Formula	Symmetry	System	Theory	Remark	Result	observed
PSbScV	P6₃mc	+2.25% shear strain between [0001] and [11-20]	DFT (PBE)	doubtful	N(E) within ~0.2 eV of EF 0.336 states/eV per atom	-
titanium monosilicide	Cmmm	+2.4% biaxial strain in the (100) plane	WC	-	N(E) within ~0.2 eV of EF 0.583 states/eV per atom	-
Ge₅Pb₃	C222	-	LAK	-	N(E) within ~0.2 eV of EF 0.447 states/eV per atom	-
GaLi₂Ni₃	R3̄m	-	DFT (PBE)	-	N(E) within ~0.2 eV of EF 0.608 states/eV per atom	-
HfPtSe₆Sn	P3m1	on the lattice of HfTiPtSe6	DFT (PBE)	-	N(E) within ~0.2 eV of EF 0.128 states/eV per atom	-
AlBe₃Bi₂P	P6̄m2	-	RPBE	-	N(E) within ~0.2 eV of EF 0.240 states/eV per atom	-
B₂CoFe	Pmc2₁	-	DFT-LDA	-	N(E) within ~0.2 eV of EF 0.675 states/eV per atom; spin polarization near the Fermi level -55.88 %; maximum site-projected spin moment 0.833 μ_B	-
C₂TaZr	P4/mmm	+1.6% biaxial strain in the (001) plane	DFT-LDA	-	N(E) within ~0.2 eV of EF 0.294 states/eV per atom; Fermi-surface average of vF 7.363 10⁵ m/s	-
PbSn	R3̄m	-1.5% biaxial strain in the (10-10) plane	PW91	-	N(E) within ~0.2 eV of EF 0.538 states/eV per atom; Fermi-surface average of vF 12.74 10⁵ m/s	-
FeMnNi	P3m1	-2.25% uniaxial strain along [0001]	optB88-vdW	-	N(E) within ~0.2 eV of EF 1.345 states/eV per atom; Fermi-surface average of vF 2.707 10⁵ m/s; E(ε) − E(0) 7.539 meV/atom; uniaxial stress σ (positive in tension) -10.32 GPa	-
Cr3Pt	P63/mmc	-	r2SCAN meta-GGA	-	N(E) within ~0.2 eV of EF 0.989 states/eV per atom; E − E(Pm3̄n) 3.750 meV/atom	-
ordered Ge₂.₅Si₀.₅C	R3m	+1% biaxial strain in the (0001) plane	DFT (PBE)	-	N(E) within ~0.2 eV of EF 0.062 states/eV per atom; E(ε) − E(0) 1.981 meV/atom; average in-plane stress (tensile positive) 1.871 GPa	-
MoS₂Se₂Ti	P3m1	-	rev-vdW-DF2	-	N(E) within ~0.2 eV of EF 0.330 states/eV per atom	-
rock-salt TaC	Fm-3m	-2.4% biaxial strain in the (001) plane	r2SCAN meta-GGA	-	N(E) within ~0.2 eV of EF 0.292 states/eV per atom; Fermi-surface average of vF 10.23 10⁵ m/s; average in-plane stress (tensile positive) -22.41 GPa	-
L10 CoPd	-	-	vdW-DF	-	N(E) within ~0.2 eV of EF 1.229 states/eV per atom; Fermi-surface average of vF 3.280 10⁵ m/s; spin polarization near the Fermi level -78.51 %; maximum site-projected spin moment 1.847 μ_B	CoPd (alloy, Fm-3m): ordered moment = 2 μB (for Co, neutron diffuse scattering)
SSe₅V₂Zr	P3m1	-3.6% biaxial strain in the (0001) plane	DFT-LDA	-	N(E) within ~0.2 eV of EF 0.665 states/eV per atom; spin polarization near the Fermi level -0.30 %; maximum site-projected spin moment 0.071 μ_B	-
TaNb2Se6	C2/m	+1.5% biaxial strain in the (001) plane	DFT (PBEsol)	-	N(E) within ~0.2 eV of EF 0.471 states/eV per atom	-
hcp tantalum metal	P6₃/mmc	-	DFT (PBEsol)	-	N(E) within ~0.2 eV of EF 1.254 states/eV per atom; Fermi-surface average of vF 4.791 10⁵ m/s; E − E(P42/mnm) 283.2 meV/atom	-
Mo₆W	Fmmm	-	WC	-	N(E) within ~0.2 eV of EF 0.567 states/eV per atom	-
AgHfSeTe	R3m	at 8 GPa	DFT (PBEsol)	-	N(E) within ~0.2 eV of EF 0.518 states/eV per atom; Fermi-surface average of vF 4.930 10⁵ m/s	-
AgAlAu₄	P6̄m2	-	DFT (PBEsol)	-	N(E) within ~0.2 eV of EF 0.283 states/eV per atom	-
C₃GeSn₄	P3m1	-1% uniaxial strain along [1-100]	rev-vdW-DF2	-	N(E) within ~0.2 eV of EF 0.248 states/eV per atom; E(ε) − E(0) 0.466 meV/atom; uniaxial stress σ (positive in tension) -1.184 GPa	-
Hf2WTi2C5	R3m	-	LAK	-	N(E) within ~0.2 eV of EF 0.189 states/eV per atom	-
HgSbSe₂	R3̄m	-	DFT (PBE)	-	N(E) within ~0.2 eV of EF 0.512 states/eV per atom; Fermi-surface average of vF 6.676 10⁵ m/s	-